Computed values

| Compound | Symmetry | Case | experiment | Method | Remark | Result |
|---|---|---|---|---|---|---|
| Ti3VO8 | Cm | -1.5% biaxial strain in the (001) plane | - | MACE-MPA-0 (machine-learned potential) | - | average volume per atom 12.1 Å^3/atom |
| rock-salt NaBr | Fm-3m | - | volume 26.64 Å³/atom (diffraction) | DFT-PBE | - | average volume per atom 27.3 Å^3/atom |
| BiTaTe4 | P-6m2 | - | - | DFT-PBE | - | calculated band gap E$_g$ 0.00 eV |
| tetragonal WMoCuAl₅ | No. 123 | -3% biaxial strain in the (110) plane | - | DFT-PBE | - | strain component in the direction normal to (110) 0.998 % |
| CaSnZr2O6 | P4/mmm | - | - | DFT-PBE | - | CBM effective mass 0.72 m0 |
| ordered CdS$_{0.25}$Se$_{0.5}$Te$_{0.25}$ | Cm | -3% uniaxial strain along [010] | - | DFT-PBE | - | average volume per atom 29.7 Å^3/atom |
| ordered PbS$_{0.5}$Se$_{0.25}$Te$_{0.25}$ | P2/m | -1.5% biaxial strain in the (001) plane | - | PET-MAD-S 1.6 (machine-learned potential) | - | average volume per atom 29.1 Å^3/atom |
| CuInGeSe4 | I-4 | +1% biaxial strain in the (001) plane | - | PBE+D3(BJ) | - | strain energy E$_s$ 0.572 meV per atom; average in-plane stress (tensile positive) 0.359 GPa |
| Pt3PdSi4 | Pm | - | - | r²SCAN+rVV10 | doubtful: it includes the strain energy of another functional's geometry | formation energy from the elements -0.66 eV/atom |
| ordered Ga$_{0.5}$Al$_{0.5}$P | Cm | +3% biaxial strain in the (010) plane | - | GFN1-xTB (tight binding) | - | average volume per atom 22.9 Å^3/atom |
| LaAgSeTe | R3m | at 4 GPa | - | PBE+D3(BJ) | doubtful: the cells may differ in a second way, such as a distortion that only some of them made, so their differences needn't come from the stated change | average volume per atom 25.0 Å^3/atom |
| bcc In | - | - | In (I4/mmm): volume 25.49 Å³/atom (diffraction) | DFT (r2SCAN) | - | average volume per atom 26.7 Å^3/atom |